Relaxed structures from a DFT study of interstitial C in HfO2 (Pca21)

They can include metastable forms and reference structures, such as a clean host or a free molecule. Learned potentials proposed many of the starting structures, and made any amorphous part.

A periodic cell (CHf32O64, charge +2), relaxed in r2SCAN with forces of up to 0.18 eV/Å left:
97
Lattice="10.4923 0 0 5.2462 -10.0601 0 5.2462 0 -10.1175" pbc="T T T"
Hf 8.007 -1.154 -10.115
O 19.77 -9.83 -8.861
O 14.495 -4.975 -8.943
O 9.277 -4.809 -8.866
O 11.88 -0.202 -8.86
O 14.492 -9.803 -8.813
O 17.161 -5.207 -8.848
O 6.612 -0.118 -8.85
O 11.943 -5.407 -8.682
C 12.57 -6.749 -8.62
O 11.459 -7.648 -8.353
O 16.356 -7.863 -8.304
O 8.607 -7.221 -8.297
O 5.919 -2.858 -8.307
O 11.191 -2.944 -8.331
O 13.801 -2.173 -8.324
O 8.553 -2.124 -8.305
Hf 18.151 -8.892 -7.583
O 13.478 -6.957 -7.587
Hf 15.595 -6.141 -7.557
Hf 7.662 -3.812 -7.595
Hf 5.032 -1.173 -7.604
Hf 10.335 -1.212 -7.594
Hf 10.162 -6.107 -7.48
Hf 12.969 -3.833 -7.549
Hf 12.962 -9.066 -7.428
O 9.066 -9.86 -6.343
O 14.355 -9.933 -6.285
O 6.438 -5.202 -6.323
O 11.671 -5.218 -6.28
O 9.011 -4.842 -6.326
O 14.354 -4.777 -6.333
O 6.451 -0.223 -6.337
O 11.695 -0.193 -6.34
O 7.171 -7.899 -5.778
O 7.153 -2.863 -5.766
O 12.412 -2.846 -5.804
O 9.785 -2.203 -5.804
O 4.535 -2.143 -5.789
O 9.771 -7.201 -5.737
O 15.08 -7.18 -5.724
O 12.413 -8.032 -5.603
Hf 13.292 -6.245 -5.119
Hf 5.388 -3.835 -5.05
Hf 13.282 -1.168 -5.067
Hf 10.64 -8.901 -5.017
Hf 15.913 -8.891 -5.044
Hf 7.994 -6.208 -5.016
Hf 10.671 -3.847 -5.035
Hf 8.044 -1.216 -5.013
O 9.277 -4.852 -3.852
O 9.25 -9.865 -3.791
O 14.518 -9.881 -3.788
O 6.634 -5.206 -3.801
O 11.922 -5.237 -3.8
O 14.507 -4.854 -3.816
O 6.629 -0.221 -3.794
O 11.886 -0.21 -3.809
O 5.948 -7.897 -3.272
O 11.2 -2.873 -3.253
O 3.328 -2.175 -3.265
O 8.586 -2.175 -3.252
O 11.153 -7.924 -3.206
O 13.8 -7.203 -3.249
O 8.535 -7.138 -3.154
O 5.934 -2.847 -3.241
Hf 7.685 -8.91 -2.563
Hf 5.035 -6.22 -2.563
Hf 10.386 -6.165 -2.591
Hf 7.679 -3.827 -2.569
Hf 12.926 -8.886 -2.548
Hf 12.953 -3.862 -2.537
Hf 5.058 -1.158 -2.537
Hf 10.326 -1.187 -2.534
O 9.182 -4.713 -1.386
O 9.07 -9.874 -1.253
O 14.335 -9.858 -1.282
O 6.44 -5.19 -1.297
O 11.727 -5.238 -1.264
O 3.839 -4.838 -1.276
O 1.209 -0.214 -1.282
O 6.462 -0.205 -1.271
O 7.102 -7.932 -0.828
O 9.799 -7.212 -0.754
O 12.416 -7.908 -0.696
O 4.539 -7.198 -0.726
O 1.921 -2.856 -0.716
O 7.16 -2.867 -0.723
O 4.523 -2.158 -0.715
O 9.795 -2.137 -0.696
Hf 8.071 -6.228 -0.428
Hf 5.382 -8.925 -0.088
Hf 5.377 -3.804 -0.052
Hf 10.673 -8.901 -0.013
Hf 13.289 -6.204 -0.007
Hf 10.657 -3.868 -0.018
Hf 8.041 -1.174 -0.021

A periodic cell (CHf32O64), relaxed in r2SCAN with forces of up to 0.42 eV/Å left:
97
Lattice="10.4923 0 0 5.2462 -10.0601 0 5.2462 0 -10.1175" pbc="T T T"
Hf 13.253 -6.225 -10.108
Hf 10.664 -3.866 -10.089
O 19.742 -9.962 -8.943
O 14.536 -9.87 -8.855
O 9.247 -4.838 -8.852
O 11.879 -0.244 -8.871
O 6.637 -0.058 -8.888
O 17.188 -5.267 -8.84
O 11.965 -5.164 -8.804
O 14.567 -4.871 -8.848
C 10.344 -7.644 -8.666
O 16.509 -7.886 -8.313
O 8.857 -7.42 -8.34
O 13.743 -7.223 -8.279
O 11.18 -2.889 -8.26
O 5.963 -2.843 -8.33
O 13.833 -2.185 -8.324
O 8.558 -2.144 -8.285
Hf 18.167 -8.992 -7.603
Hf 15.586 -6.206 -7.584
Hf 7.689 -3.854 -7.595
Hf 13.005 -3.832 -7.557
Hf 10.318 -1.192 -7.588
Hf 5.099 -1.14 -7.626
Hf 12.979 -8.933 -7.519
O 10.995 -8.045 -7.448
Hf 10.39 -6.009 -7.411
O 9.112 -9.862 -6.363
O 14.361 -9.882 -6.334
O 6.467 -5.217 -6.332
O 9.07 -4.772 -6.297
O 14.378 -4.832 -6.326
O 6.519 -0.274 -6.322
O 11.728 -0.195 -6.348
O 11.808 -5.16 -6.239
O 7.216 -7.886 -5.815
O 15.076 -7.196 -5.791
O 7.179 -2.874 -5.767
O 12.429 -2.826 -5.751
O 4.555 -2.165 -5.809
O 9.813 -2.152 -5.742
O 12.546 -7.967 -5.597
O 9.827 -7.026 -5.518
Hf 15.936 -8.888 -5.068
Hf 10.7 -8.827 -5.128
Hf 5.437 -3.834 -5.065
Hf 8.038 -1.177 -5.052
Hf 13.331 -1.161 -5.057
Hf 8.033 -6.194 -5.013
Hf 13.328 -6.189 -5.033
Hf 10.689 -3.82 -4.992
O 14.542 -9.866 -3.829
O 9.303 -9.839 -3.827
O 6.66 -5.196 -3.781
O 11.922 -5.213 -3.757
O 9.281 -4.804 -3.757
O 14.54 -4.818 -3.799
O 6.659 -0.175 -3.805
O 11.918 -0.182 -3.837
O 5.964 -7.896 -3.279
O 13.826 -7.176 -3.276
O 11.178 -7.898 -3.206
O 8.532 -7.164 -3.171
O 11.221 -2.864 -3.222
O 5.959 -2.84 -3.247
O 3.341 -2.155 -3.248
O 8.572 -2.181 -3.246
Hf 12.931 -8.853 -2.566
Hf 5.081 -6.2 -2.558
Hf 10.315 -1.189 -2.576
Hf 7.72 -8.9 -2.546
Hf 10.31 -6.206 -2.524
Hf 7.698 -3.86 -2.509
Hf 12.966 -3.844 -2.513
Hf 5.09 -1.15 -2.542
O 14.296 -9.939 -1.352
O 9.093 -9.866 -1.274
O 3.846 -4.844 -1.269
O 1.268 -0.292 -1.335
O 6.46 -0.191 -1.276
O 6.437 -5.247 -1.235
O 11.719 -5.241 -1.249
O 9.068 -4.854 -1.245
O 4.421 -7.274 -0.932
O 7.117 -7.911 -0.738
O 12.406 -7.899 -0.706
O 9.771 -7.207 -0.684
O 1.945 -2.889 -0.685
O 7.153 -2.887 -0.705
O 4.544 -2.169 -0.704
O 9.792 -2.201 -0.748
Hf 5.325 -8.949 -0.228
Hf 10.668 -8.893 -0.014
Hf 13.313 -6.189 -0.047
Hf 10.668 -3.87 -0.001
Hf 2.795 -1.16 -0.001
Hf 8.037 -1.202 -0.029

A periodic cell (CHf32O64, charge +3, atomic moments summing to 0.8 μB), relaxed in r2SCAN with forces of up to 0.28 eV/Å left:
97
Lattice="10.4923 0 0 5.2462 -10.0601 0 5.2462 0 -10.1175" pbc="T T T"
Hf 15.935 -8.884 -10.11
Hf 10.67 -3.875 -10.111
O 17.18 -5.26 -8.855
O 14.537 -4.817 -8.85
O 6.642 -0.066 -8.946
O 14.555 -9.88 -8.832
O 11.918 -5.242 -8.811
O 9.269 -4.901 -8.848
O 11.918 -0.217 -8.839
O 19.828 -9.616 -8.654
C 9.734 -8.308 -8.602
O 16.468 -7.871 -8.279
O 8.745 -7.421 -8.34
O 13.765 -7.217 -8.307
O 5.956 -2.86 -8.312
O 11.205 -2.893 -8.297
O 8.564 -2.171 -8.303
O 13.847 -2.053 -8.322
O 10.931 -7.955 -8.06
Hf 13.006 -8.94 -7.558
Hf 15.548 -6.19 -7.568
Hf 7.679 -3.856 -7.593
Hf 12.992 -3.795 -7.577
Hf 10.296 -1.223 -7.578
Hf 5.121 -1.229 -7.5
Hf 17.972 -8.99 -7.409
Hf 10.389 -5.967 -7.443
O 9.043 -9.875 -6.275
O 14.295 -9.881 -6.299
O 6.473 -5.229 -6.332
O 11.748 -5.119 -6.278
O 9.099 -4.798 -6.325
O 14.336 -4.836 -6.325
O 6.459 -0.172 -6.335
O 11.61 -0.182 -6.29
O 12.399 -7.845 -5.82
O 15.036 -7.2 -5.771
O 9.786 -7.146 -5.769
O 7.157 -2.855 -5.802
O 12.426 -2.804 -5.795
O 4.563 -2.191 -5.787
O 9.784 -2.164 -5.757
O 7.129 -7.881 -5.702
Hf 10.681 -8.849 -5.054
Hf 15.86 -8.869 -4.963
Hf 8.062 -6.191 -5.032
Hf 13.307 -6.199 -5.034
Hf 5.437 -3.879 -5.046
Hf 10.688 -3.795 -4.996
Hf 8.028 -1.196 -5.032
Hf 13.314 -1.183 -5.002
O 9.334 -9.871 -3.779
O 14.523 -9.894 -3.762
O 6.665 -5.241 -3.788
O 11.926 -5.206 -3.78
O 9.291 -4.831 -3.796
O 14.542 -4.832 -3.794
O 6.674 -0.174 -3.798
O 11.933 -0.171 -3.832
O 11.233 -7.875 -3.256
O 8.609 -7.195 -3.258
O 13.861 -7.214 -3.265
O 5.991 -2.862 -3.258
O 11.247 -2.849 -3.238
O 3.37 -2.163 -3.234
O 8.598 -2.195 -3.24
O 5.949 -7.955 -3.115
Hf 7.81 -8.918 -2.591
Hf 12.952 -8.877 -2.523
Hf 5.104 -6.186 -2.534
Hf 10.349 -6.194 -2.531
Hf 7.716 -3.882 -2.534
Hf 12.987 -3.848 -2.526
Hf 5.125 -1.181 -2.517
Hf 10.328 -1.208 -2.546
O 1.334 -0.288 -1.376
O 9.139 -9.856 -1.252
O 11.751 -5.225 -1.272
O 3.871 -4.825 -1.276
O 9.126 -4.821 -1.268
O 6.505 -0.19 -1.259
O 14.384 -9.87 -1.235
O 6.493 -5.219 -1.248
O 7.233 -7.884 -0.746
O 12.441 -7.884 -0.712
O 4.564 -7.168 -0.75
O 9.825 -7.181 -0.7
O 1.951 -2.884 -0.691
O 7.175 -2.868 -0.715
O 4.575 -2.176 -0.705
O 9.804 -2.155 -0.709
Hf 5.565 -8.897 -0.362
Hf 13.274 -6.152 -0.09
Hf 8.091 -6.171 0
Hf 10.692 -3.851 -0.014
Hf 2.831 -1.177 -0.01
Hf 8.012 -1.225 -0.045
